Simulation summary

According to r2SCAN+rVV10, monoclinic C10H8Cl2N2OPb [C2, #5] has an electron effective mass of 7.30 m0.
According to DFT (r2SCAN), hexagonal Zn6Pt4Ba [P-6m2, #187] has a ħω_p (intraband, unscreened) of 4.02 eV, a minimum unscreened plasma energy over polarizations of 3.31 eV, a lowest-energy plasmon of 12.02 eV, a plasmonic figure of merit −ε′/ε″ at 633 nm of 0.64, a solar-weighted absorptance of an optically thick sample of 30 % and a daylight transmittance of a 10 nm film of 25 %.
At the DFT (r2SCAN) level, Cs2NaEuF6 [Fm-3m] shows a Bader volume averaged over Cs sites of 33.3 Å3, a Bader volume averaged over Na sites of 8.2 Å3, a Bader volume averaged over Eu sites of 14.7 Å3 and a Bader volume averaged over F sites of 16.5 Å3.
At the DFT (r2SCAN) level, monoclinic Nb4Zr2C3As3 [C2/c, #15] shows a Zr-site V_zz of -2.40 ×10²¹ V/m², an EFG asymmetry parameter η at the Zr site of 0.31, an absolute value of eQV_zz/h at the zirconium nucleus of 10.2 MHz and a highest Zr NQR frequency of 3.01 MHz.
At the DFT (r2SCAN) level, WMoS4 [Amm2] shows a r2SCAN gap without SOC of 1.12 eV. When WMoS4 (alloy, P63/mmc) is measured, the band gap is 1.4 eV (photoluminescence at ambient conditions).
At the DFT (r2SCAN) level, tetragonal Au4ZrMg2Y [P4/mmm, #123] shows a bulk elastic modulus of 107 GPa.
According to DFT (r2SCAN), trigonal Ag2ZrP2O8 [P-3, #147] has an electron effective mass of 0.67 m0.
According to DFT (r2SCAN), trigonal Ir2SrAs2 [P3221, #154] has a calculated smallest same-k valence-to-conduction gap with SOC of 0.22 eV.